Computed values

DFT-HSE06 gives ClO4PbRe [C2/m] a calculated Eg (direct) of 4.07 eV, a calculated band gap including spin-orbit coupling of 3.80 eV and a calculated direct band gap with SOC of 3.84 eV.
DFT-HSE06 gives BaO4S [Pnma] a calculated Eg (direct) of 8.17 eV and a calculated band gap including spin-orbit coupling of 8.13 eV.
DFT-HSE06 gives CoCrS3 [P21/m] a calculated Eg (direct) of 1.36 eV.
DFT-HSE06 predicts that Cl6NiPdRb2 [Fm-3m] has a calculated Eg (direct) of 2.20 eV.
DFT-HSE06 predicts that Pr2Nb2O7Cl2 [C2/m] (remark: 4f levels left out) has a calculated Eg (direct) of 4.04 eV.
DFT-HSE06 gives Bi4Ir2O11 [P-1] a calculated Eg (direct) of 0.98 eV.
DFT-HSE06 predicts that HgMnO6Po [P312] has a calculated Eg (direct) of 1.60 eV and a calculated band gap including spin-orbit coupling of 1.35 eV.
DFT-HSE06 gives RaPb2Br6 [P-31m] a calculated Eg (direct) of 4.06 eV, a calculated band gap including spin-orbit coupling of 3.41 eV and a calculated direct band gap with SOC of 3.41 eV.
r²SCAN+rVV10 gives Cu2Ra2Se5Th [C2/m] a calculated Eg (direct) of 1.04 eV and a calculated band gap including spin-orbit coupling of 0.87 eV.
DFT-HSE06 gives C2FKO4Sn [P2_1/c] a calculated Eg (direct) of 3.82 eV, a calculated band gap including spin-orbit coupling of 3.68 eV and a calculated direct band gap with SOC of 3.81 eV.
DFT-HSE06 gives C4H7N7O4 [P-1] a calculated Eg (direct) of 2.97 eV and a calculated band gap including spin-orbit coupling of 2.82 eV.
DFT-HSE06 predicts that Li2GeTeO6 [R3] has a calculated Eg (direct) of 5.46 eV, a calculated band gap including spin-orbit coupling of 5.26 eV and a calculated direct band gap with SOC of 5.47 eV. As measured, it has a band gap of 4.65 eV (powder, diffuse reflectance).
DFT-HSE06 gives BaPb2O2S [P21/m] a calculated Eg (direct) of 3.18 eV, a calculated band gap including spin-orbit coupling of 2.88 eV and a calculated direct band gap with SOC of 3.01 eV.
DFT-HSE06 gives Ba3Bi2S7 [C2/m] a calculated Eg (direct) of 2.54 eV, a calculated band gap including spin-orbit coupling of 2.31 eV and a calculated direct band gap with SOC of 2.42 eV.
GW (G0W0@r²SCAN) gives Mg2B2O5 [P21/c] a calculated Eg (direct) of 8.90 eV, a quasiparticle weight at the valence band maximum of 0.81 and a spectral weight of the quasiparticle peak at the CBM of 0.87.
DFT-HSE06 predicts that C2Fr2KO6 [C2/m] has a calculated Eg (direct) of 0.12 eV.